DFT results

compound & symmetry & case & functional & remark & result & measured \\
\hline
TiMoRu$_{2}$N$_{2}$ & P4mm & - & PBEsol & - & D(E) averaged from about 0.2 eV below to about 0.2 eV above E$_{F}$ 0.798 states/eV per atom & - \\
RuFeAl2 & P4/mmm & - & PBEsol & - & lattice parameter a 2.926 angstrom; cell length c 5.812 angstrom; density 7.038 g/cm³; average distance from each atom to its closest neighbor 2.515 angstrom & - \\
RuCuAl$_{4}$ & P2$_{1}$/m & - & PBEsol & - & minimum first-shell coordination distance d$_{min}$ of Al 2.470 angstrom; d$_{max}$ from Al to its first coordination shell 3.104 angstrom & - \\
zinc-blende GaN & - & - & PBEsol & - & mean atomic volume 12 A^3/atom & GaN (P63mc): volume 11.52 Å³/atom (diffraction) \\
ordered Zn$_{0.25}$Cd$_{0.75}$Se$_{0.5}$Te$_{0.5}$ & P3m1 & - & PBE & - & elastic stiffness constant C$_{44}$ 12.38 GPa; Poisson's ratio (Voigt–Reuss–Hill average) 0.350; longitudinal wave speed c$_{L}$ in a polycrystal 3.282 km/s; transverse acoustic velocity v$_{T}$ in polycrystalline form 1.575 km/s; Debye temperature from elastic constants 167.1 K & - \\
full-Heusler TiRu$_{2}$Al & - & - & PBEsol & - & bulk modulus B$_{0}$ 229 GPa & - \\
NiCuAl & I4mm & +2% (100) biaxial strain, out-of-plane dimension fixed & PBEsol & - & average distance from each atom to its closest neighbor 2.481 angstrom; minimum first-shell coordination distance d$_{min}$ of Cu 2.528 angstrom; d$_{max}$ from Cu to its first coordination shell 2.967 angstrom & - \\
rutile TiO$_{2}$ & P4$_{2}$/mnm & uniaxial [001] strain of -1.6% & GFN1-xTB (tight binding) & - & direction-averaged hole mass m$_{h}$ (harmonic mean) 0.890 mₑ; E(ε) − E(0) 1.990 meV/atom; longitudinal stress in uniaxial tension (+) or compression (−) -4.331 GPa & unstrained TiO2 (anatase, I41/amd): hole mass 0.8 m_e \\
CsCl-type IrAl & - & pressure: 4 GPa & LDA & - & average Fermi velocity 4.819 10⁵ m/s & - \\
Ag$_{6}$AlSb & Pmm2 & - & PBE & - & d$_{max}$ from Al to its first coordination shell 3.019 angstrom & - \\
Sn$_{3}$Se$_{2}$Te & P$\bar{3}$m1 & +1.5% (0001) biaxial strain, out-of-plane dimension fixed & PBEsol & without LO-TO splitting & highest optical phonon frequency at Γ 146 cm^-1 & - \\
4H-ZnS & - & [11$\bar{2}$0]–[1$\bar{1}$00] shear strain: +4.5% & PW91 & - & calculated band gap E$_{g}$ 2.1 eV & unstrained ZnS (4H, P63mc): band gap 3.85 eV \\
ordered Sn$_{0.5}$Ge$_{0.5}$ & F$\bar{4}$3m & - & r2SCAN & - & N(E$_{F}$) 0.005 states/eV per atom & - \\
ordered W$_{0.25}$Mo$_{0.75}$S$_{2}$ & Pmm2 & - & LDA & doubtful: it includes the strain energy of another functional's geometry & formation energy from the elements -1.1 eV per atom & - \\
Bi$_{2}$FeAlO$_{6}$ & R3 & -1% (0001) biaxial strain & PBE+U & not the ground state & net magnetic moment μ 0.5 μB/atom & - \\
TaW2MoS8 & Pmm2 & -3% uniaxial strain along [100] & GFN1-xTB (tight binding) & - & D(E) averaged from about 0.4 eV below to about 0.4 eV above E$_{F}$ 0.360 states/eV per atom; E(ε) − E(0) 9.271 meV/atom; longitudinal stress in uniaxial tension (+) or compression (−) -6.146 GPa & - \\
HfZrNb2O8 & P2/m & -1.6% uniaxial strain along [001] & PBE & - & E(ε) − E(0) 1.274 meV/atom; longitudinal stress in uniaxial tension (+) or compression (−) -2.356 GPa & - \\
ordered Si$_{0.625}$Ge$_{0.375}$ & P$\bar{4}$3m & pressure: 0.5 GPa & GW (G0W0 from PBE) & - & calculated lowest direct band-gap energy E$_{dir}$ 0.899 eV & - \\
SnSi2O6 & C2 & at 6 GPa & PBE & - & mean atomic volume 13 A^3/atom & - \\
CoMnCSe & Pmn21 & on the lattice of CoMnCTe & PBEsol & - & D(E) averaged from about 0.2 eV below to about 0.2 eV above E$_{F}$ 0.568 states/eV per atom; spin polarization around the Fermi energy -3.48 %; maximum spin magnetic moment on a single atom 2.278 μB & - \\
ordered Hf$_{0.6}$Zr$_{0.4}$N & R$\bar{3}$m & +2% (0001) biaxial strain & PET-MAD-S 1.6 (machine-learned potential) & - & E(ε) − E(0) 10.48 meV/atom; average in-plane stress (tensile positive) 7.083 GPa & - \\
CdIn & Pmmn & -1.5% biaxial strain in the (001) plane & PBEsol & - & D(E) averaged from about 0.2 eV below to about 0.2 eV above E$_{F}$ 0.411 states/eV per atom; average in-plane stress (tensile positive) -0.578 GPa & - \\
BAlSb$_{2}$ & P$\bar{4}$m2 & uniaxial [110] strain of +2.4% & PBE & - & E(ε) − E(0) 3.162 meV/atom; longitudinal stress in uniaxial tension (+) or compression (−) 1.847 GPa & - \\
TiTa & P3m1 & pressure: 1.5 GPa & PBEsol & - & relative volume change -0.926 % & - \\